Cr2GaN(11-20) in R3m, 4.2 Å thick film
functional: GAM
remark: doubtful: the cells may be in different spin or electronic states, so their differences needn't come from the stated change
DOS near E_F (about ±0.2 eV): 0.647 states/eV per atom
spin polarization ratio near the Fermi energy: 43.33 %

Ca5Ga in P4/mmm
functional: HSE
DOS near E_F (about ±0.2 eV): 0.640 states/eV per atom

Mo2Ta3W(1 0 0) in Cmmm, 6.9 Å thick film
functional: HSEsol+SOC
remark: doubtful
DOS near E_F (about ±0.2 eV): 0.805 states/eV per atom

MnNi3(1 0 0) in I4/mmm, 3.5 Å thick film
functional: BEEF-vdW
remark: not the ground state
DOS near E_F (about ±0.2 eV): 1.218 states/eV per atom
spin polarization ratio near the Fermi energy: -65.73 %
largest local spin magnetic moment μ_spin: 3.907 Bohr magnetons

NbW2 in Cmmm, (100) surface, 6.4 Å film
functional: r²SCAN
DOS near E_F (about ±0.2 eV): 1.058 states/eV per atom

LaRu(11-20) in P6_3/mmc, 4.9 Å thick film
functional: r²SCAN
DOS near E_F (about ±0.2 eV): 0.725 states/eV per atom

AuPd4Zn5(1 1 0) in P4/mmm, 6.1 Å thick film
functional: HSE
remark: doubtful
DOS near E_F (about ±0.2 eV): 0.222 states/eV per atom

LaPdSiZn2(1 0 0) in Imm2, 8.5 Å thick film
functional: r2SCAN+SOC
DOS near E_F (about ±0.2 eV): 0.444 states/eV per atom

Pd3Pt2Y(0001) in R-3m, 21.1 Å thick film
functional: GGA-PBEsol
DOS near E_F (about ±0.2 eV): 0.848 states/eV per atom

GeVZr(0 0 1) in I4/mmm, 14.4 Å thick film
functional: mBEEF
DOS near E_F (about ±0.2 eV): 0.531 states/eV per atom

Al3CuSi2Zr3 in P-62m
functional: r²SCAN
DOS near E_F (about ±0.2 eV): 0.321 states/eV per atom

Ta2W, thin (110)-oriented layer, roughly 9 Å in thickness, a {611} face of the cubic parent, outermost tungsten substituted with niobium
functional: r²SCAN
DOS near E_F (about ±0.2 eV): 0.930 states/eV per atom

Ca3Mg4(1 0 1) in I4/mmm, 11.1 Å thick film
functional: WC
remark: doubtful
DOS near E_F (about ±0.2 eV): 0.744 states/eV per atom

Al3Hf2Ti(10-10) in P6_3/mmc, 9.2 Å thick film
functional: r²SCAN
DOS near E_F (about ±0.2 eV): 0.918 states/eV per atom

CuInY4(0 1 0) in P2_1/m, 3.5 Å thick film
functional: LDA
DOS near E_F (about ±0.2 eV): 1.525 states/eV per atom

MnCoSn4, (100) film, about 10 Å thick, with Pb for the outermost Sn
functional: r²SCAN
DOS near E_F (about ±0.2 eV): 0.595 states/eV per atom
spin polarization ratio near the Fermi energy: -34.08 %
largest local spin magnetic moment μ_spin: 3.917 Bohr magnetons

CdSnYb(10-10) in P-62m, 19.4 Å thick film
functional: r²SCAN
remark: doubtful
DOS near E_F (about ±0.2 eV): 3.106 states/eV per atom

SScZr(1 0 0) in P4/nmm, 7.2 Å thick film
functional: r²SCAN
DOS near E_F (about ±0.2 eV): 1.063 states/eV per atom

Al3CuFe2, thin (110)-oriented layer, t ≈ 8 Å, outermost Cu atoms replaced with Au
functional: r²SCAN
DOS near E_F (about ±0.2 eV): 0.424 states/eV per atom
spin polarization ratio near the Fermi energy: -1.55 %
largest local spin magnetic moment μ_spin: 2.609 Bohr magnetons

CrN5Nb4(0 0 1) in I4/m, 6.5 Å thick film
functional: r2SCAN+rVV10
DOS near E_F (about ±0.2 eV): 0.380 states/eV per atom
spin polarization ratio near the Fermi energy: 38.66 %
largest local spin magnetic moment μ_spin: 2.987 Bohr magnetons

SrMgGe3 in Cmcm, (110) surface, 8.5 Å film
functional: optB88-vdW
DOS near E_F (about ±0.2 eV): 0.270 states/eV per atom

AuInSb(11-20) in P3m1, 12.2 Å thick film
functional: HSE
DOS near E_F (about ±0.2 eV): 0.384 states/eV per atom

Ta5Nb3 in P4/mmm, (110) surface, 9.3 Å film
functional: HSE
remark: doubtful
DOS near E_F (about ±0.2 eV): 0.890 states/eV per atom

CeNi2P2 in I4/mmm
functional: LDA
DOS near E_F (about ±0.2 eV): 1.194 states/eV per atom

CoCuRu, thin (10-10)-oriented layer, t ≈ 9 Å, outermost Cu atoms replaced with Pt
functional: HSE
DOS near E_F (about ±0.2 eV): 0.383 states/eV per atom
spin polarization ratio near the Fermi energy: -12.24 %
largest local spin magnetic moment μ_spin: 2.288 Bohr magnetons

γ′-Ni3Al in Pm-3m
functional: PBEsol+SOC
DOS near E_F (about ±0.2 eV): 0.920 states/eV per atom
largest local spin magnetic moment μ_spin: 0.237 Bohr magnetons
maximum on-site orbital magnetic moment (absolute value): 0.016 Bohr magnetons
measured: ordered moment = 0.075 μB (cubic Cu3Au type (L1_2), for Ni, magnetisation)

AuInPd2Sn2 in P-3m1
functional: GGA-PBEsol
DOS near E_F (about ±0.2 eV): 0.371 states/eV per atom

PtPd2Ni4 in R3m, (11-20) surface, 4.0 Å film
functional: r²SCAN
DOS near E_F (about ±0.2 eV): 0.856 states/eV per atom
spin polarization ratio near the Fermi energy: -59.95 %
largest local spin magnetic moment μ_spin: 1.153 Bohr magnetons

CaGePt(0 0 1) in P2_1/c, 13.9 Å thick film
functional: GGA-PBEsol
DOS near E_F (about ±0.2 eV): 0.537 states/eV per atom

PrIr2Ge2 in P4/nmm, (100) surface, 4.2 Å film
functional: PBEsol+SOC
remark: doubtful
DOS near E_F (about ±0.2 eV): 1.720 states/eV per atom

CaFeMnSi2(1 0 0) in I-4m2, 7.7 Å thick film
functional: r²SCAN
DOS near E_F (about ±0.2 eV): 0.523 states/eV per atom
largest local spin magnetic moment μ_spin: 3.496 Bohr magnetons

Cu2IrSc4Zn in R-3m
functional: r2SCAN+D3(BJ)-ATM
DOS near E_F (about ±0.2 eV): 0.631 states/eV per atom